r2SCAN gives AgGaSiSe4 [Pc] a mean atomic volume of 25.3 Å^3/atom. phonons alone in PBEsol, at 300 K, with spin-orbit coupling gives CsCl-type thorium monotelluride an electron-phonon resistivity at 300 K (SOC included) of 8.41 μΩ·cm and an electron mean free path λ at 300 K (with SOC) of 27.6 nm. r2SCAN gives tetragonal CsRh2Si2 [No. 139] a magnetic moment per atom of 0.00 μB/atom. HSE06 predicts that trigonal Ge2SiO6 [No. 149] has a calculated E_gap of 4.12 eV. a learned potential, quasi-harmonic to first order, on a structure that the potential relaxed and DFT didn't predicts that cubic Pd16S7 [No. 217] has a MLIP-predicted c-axis CTE at 300 K of 10.2 ppm/K. As measured, RbAu (CsCl type, Pm-3m) has a density of 6.78 g/cm³. r2SCAN gives tetragonal rubidium auride [No. 141] a ρ_calc of 6.39 g/cm³, a decomposition energy (negative if stable) of 21 meV atom⁻¹, a cohesive energy of the solid of 2.39 eV per atom and a Fermi-level density of states of 0.39 per eV per atom. r2SCAN predicts that monoclinic Ba2CdWO6 [No. 12] has an electron effective mass of 2.02 m_0. r2SCAN+rVV10 gives trigonal Al2Br3Cl3 [No. 157] a highest Γ-point phonon frequency without LO–TO splitting of 416 cm^-1, a position of the strongest Raman peak between 120 and 400 cm⁻¹ of 243 cm^-1, a Raman scattering efficiency of the strongest peak in the 120–400 cm⁻¹ range of 196.2 10⁻⁹ per cm and steradian, a differential Raman cross-section per unit volume summed over all non-LO lines between 120 and 400 cm⁻¹ of 250.9 10⁻⁹ per cm and steradian and a Raman area ratio A_peak/A_total (strongest peak within 120–400 cm⁻¹ over full spectrum) of 71 %. PBEsol predicts that tetragonal ScAg2 [No. 139] has a mean atomic volume of 18.0 Å^3/atom. r2SCAN gives orthorhombic ScB2C2 [No. 26] a formation energy of -0.44 eV per atom. PBEsol gives LuY2Al [P4/mmm] a ρ(300 K) for 8 nm × 8 nm wire of 57.0 μΩ·cm. r2SCAN, of the electrons alone, at long wavelengths gives tetragonal NaTlBr4 [No. 121] a birefringence Δn of 0.027 and a refractive index of 1.850. r2SCAN predicts that cubic AuBe2 [No. 227] has a magnetic moment per atom of 0.00 μB/atom. the Bethe-Salpeter equation (on r2SCAN's bands) gives hexagonal strontium oxide [No. 194] an Eb^BSE (lowest singlet exciton) of 0.624 eV, an energy offset ΔE of the lowest optically bright exciton from the lowest singlet state of 88 meV, a total oscillator strength density of the lowest-lying bright exciton of 1.42 per nm³, a first bright exciton's oscillator strength in its most strongly absorbed polarisation of 4.3 per nm³ and a ΔEST of 33.6 meV. r2SCAN predicts that orthorhombic BaLaIn2 [No. 51] has a formation energy of -0.60 eV per atom. HSE06 gives cubic Cs2TlSbI6 [No. 225] a calculated E_gap of 1.38 eV. HSE06 gives cubic CsHgCl3 a calculated E_gap of 0.51 eV. r2SCAN+rVV10 predicts that rhombohedral TlLaSe2 [No. 166] has a mean atomic volume of 31.7 Å^3/atom. r2SCAN predicts that vuagnatite (CaAlSiO4(OH)) (remark: without LO-TO splitting) has a maximum zone-center phonon frequency (no LO-TO splitting) of 2719 cm^-1. r2SCAN gives double perovskite LiLa2SbO6 (remark: without LO-TO splitting) a maximum zone-center phonon frequency (no LO-TO splitting) of 660 cm^-1. Experimentally, TlSbO3 (P6322) has a volume of 17.40 Å³/atom (diffraction). r2SCAN+rVV10 gives ilmenite-type TlSbO3 [No. 148] a mean atomic volume of 17.2 Å^3/atom. r2SCAN+rVV10 gives AgZn2InTe4 [I-42m] a formation energy of -0.42 eV per atom. Measurements on TlI (Cmcm) find a density of 7.1 g/cm³ (298 K) and a cohesive energy of 425 kJ/mol (heats of formation). r2SCAN+rVV10 predicts that cubic thallium(I) iodide [No. 225] has a ρ_calc of 6.55 g/cm³, a decomposition energy (negative if stable) of 20 meV atom⁻¹ and a cohesive energy of the solid of 2.61 eV per atom. r2SCAN+rVV10 gives tetragonal BaAg2SnAs [No. 107] a mean atomic volume of 24.8 Å^3/atom.